[MACE-MPA-0 (machine-learned potential)] GaN in P42/mnm: cell volume per atom = 12.1 A^3/atom [expt.: GaN (P63mc): volume 11.52 Å³/atom (diffraction)]
[LDA] TaCu2In in No. 225, (110) biaxial strain, ε = +2%: density of electronic states g(E) within roughly 0.2 eV on either side of the Fermi level = 0.526 states/eV per atom, Fermi-surface average of v_F = 3.261 10⁵ m/s
[PET-OMAD-S (machine-learned potential)] MgGeBi2 in I-42d: cell volume per atom = 34.2 A^3/atom
[PBEsol] Mo2RuNi in No. 123: density of electronic states g(E) within roughly 0.2 eV on either side of the Fermi level = 0.643 states/eV per atom, Fermi-surface average of v_F = 4.959 10⁵ m/s, polycrystalline shear modulus in the Voigt-Reuss-Hill approximation = 130.4 GPa, modulus of elasticity (Hill average) = 339.7 GPa, elastic stiffness constant C11 = 378.8 GPa, elastic stiffness constant C12 = 264.1 GPa
[HSEsol] HfAuCuZn in No. 216: lowest ω_opt(Γ) (< 0 if imaginary) = 109.5 cm⁻¹
[LDA] Ta4AuC2P in No. 187: cell volume per atom = 13.6 A^3/atom
[PET-OMat-S (machine-learned potential)] TaAu in No. 51: formation enthalpy = -0.03 eV/atom
[HSE06] SrTiF5 in C2/c: computed electronic band gap = 3.26 eV
[r2SCAN] SnSi2 in No. 12 (remark: without LO-TO splitting): highest-frequency Γ mode without LO–TO splitting = 496 cm⁻¹
[DD-r2SCANH+SOC] Be2CdZnS4 in P3m1: computed E_g (direct) = 3.578 eV
[MACE-MPA-0+D3(BJ) (machine-learned potential)] BaSrCaS3 in C2/m: formation enthalpy = -2.24 eV/atom
[GW (G0W0 from HSE06)] CuPt-ordered Ga0.5Al0.5As in No. 160, (0001) biaxial strain, ε = +1.5%: computed E_g (direct) = 1.754 eV
[TASK] CoCu5 in No. 123: computed electronic band gap = 0.00 eV
[SCAN+rVV10] BaAgAl2Si in Imm2: density of electronic states g(E) within roughly 0.2 eV on either side of the Fermi level = 0.249 states/eV per atom
[PBEsol on HSE06 bands + spin-orbit coupling] Si in C2/m: direction-averaged μ_e at 300 K = 1504 cm² V⁻¹ s⁻¹, mean mobility of electrons parallel to the strained plane at T = 300 K = 1927 cm² V⁻¹ s⁻¹, mobility of electrons along the normal to the strained plane at T = 300 K = 657.9 cm² V⁻¹ s⁻¹, directionally averaged hole mobility at 300 K = 2630 cm² V⁻¹ s⁻¹, average hole mobility in the strained plane at 300 K = 2166 cm² V⁻¹ s⁻¹, component of the hole mobility tensor normal to the strained plane at 300 K = 3557 cm² V⁻¹ s⁻¹ [expt.: Si (Fd-3m): electron mobility 1350 cm²/(V s) (295 K, drift mobility); Si (phase not stated): hole mobility 480 cm²/(V s) (300 K, heavy-mass holes)]
[PET-MAD-S 1.6 (machine-learned potential)] Hf3InB in Pm-3m: polycrystalline shear modulus in the Voigt-Reuss-Hill approximation = 66.86 GPa, modulus of elasticity (Hill average) = 170.3 GPa, elastic stiffness constant C11 = 254.2 GPa, elastic stiffness constant C12 = 61.22 GPa, elastic stiffness constant C44 = 52.10 GPa, Poisson's ratio (Voigt–Reuss–Hill average) = 0.274